DFT results

Compound & Space group & Case & Method & Average volume per atom [Å³ per atom] & experimental value \\
\hline
monoclinic LaZrScSi & C2/m, no. 12 & 2:2 superlattice & r2SCAN & 25.1 & - \\
trigonal BaGaSnH & P3m1, no. 156 & - & r2SCAN & 24.2 & - \\
orthorhombic Sr$_{4}$CdInSi$_{2}$ & Pmm2, no. 25 & 1:1 superlattice & revTPSS & 31.6 & - \\
monoclinic Ca$_{2}$AgMg & P2$_{1}$/m, no. 11 & - & vdW-DF-cx & 28.2 & - \\
tetragonal Yb$_{2}$Eu$_{2}$Bi$_{2}$O & I4/mmm, no. 139 & 1:1 superlattice & PBEsol & 25.6 & - \\
monoclinic ordered CoAl$_{0.5}$Ga$_{0.5}$Ge & P2$_{1}$/c, no. 14 & 2:2 superlattice & BEEF-vdW & 14.9 & - \\
tetragonal Y$_{2}$BiO$_{2}$ & I4/mmm, no. 139 & - & MACE-MPA-0 (machine-learned potential) & 20.5 & - \\
hexagonal CsRbAgCuTe$_{2}$ & P$\bar{6}$m2, no. 187 & 2:2 superlattice & PET-MAD-S 1.6 (machine-learned potential) & 34.4 & - \\
ZrNi2SiGe & I4mm & 1 + 1 superlattice & r2SCAN & 14.1 & - \\
CdHgSe2 & P-4m2 & 1 + 1 superlattice & SCAN & 28.9 & - \\
orthorhombic V$_{2}$B$_{3}$ & Cmcm, no. 63 & - & HSE06 & 8.1 & volume = 8.41 Å³/atom (diffraction) \\
trigonal Sc$_{4}$CuAuZnAl & P3m1, no. 156 & 3:3 superlattice & MACE-MPA-0 (machine-learned potential) & 18.9 & - \\
SmCoSi & P4/nmm & - & PBEsol & 17.7 & - \\
tetragonal CuRuAl$_{2}$ & P4/mmm, no. 123 & 2:2 superlattice & PBEsol & 13.2 & - \\
rhombohedral CsScO$_{2}$ & R$\bar{3}$m, no. 166 & - & r2SCAN & 16.1 & - \\
orthorhombic TiPtSi$_{2}$ & Cmcm, no. 63 & - & HSE06 & 15.2 & - \\
Y2CdZn & Pmma & - & MACE-MPA-0 (machine-learned potential) & 24.7 & - \\
monoclinic Sr$_{4}$AgAuO$_{4}$F$_{2}$ & C2/m, no. 12 & - & PBEsol & 18.9 & - \\
rhombohedral TiSeS & R$\bar{3}$m, no. 166 & 4:4 superlattice & rev-vdW-DF2 & 20.4 & - \\
SnSiO4 & I-4m2 & - & PBEsol & 11.2 & - \\
cubic BaTiS$_{3}$ & Pm$\bar{3}$m, no. 221 & - & HSE06 & 22.1 & BaTiS3 (P63/mmc): volume = 22.92 Å³/atom (diffraction) \\
orthorhombic ordered Li$_{2}$Si$_{0.5}$Ge$_{0.5}$Te$_{3}$ & Pmm2, no. 25 & 1:1 superlattice & TPSS & 30.3 & - \\
monoclinic MoWIrPt$_{5}$ & Cm, no. 8 & 2:2 superlattice & PET-OMat-S (machine-learned potential) & 15.4 & - \\
tetragonal Al$_{2}$SnBi$_{2}$ & I4/mmm, no. 139 & - & PBEsol & 25.7 & - \\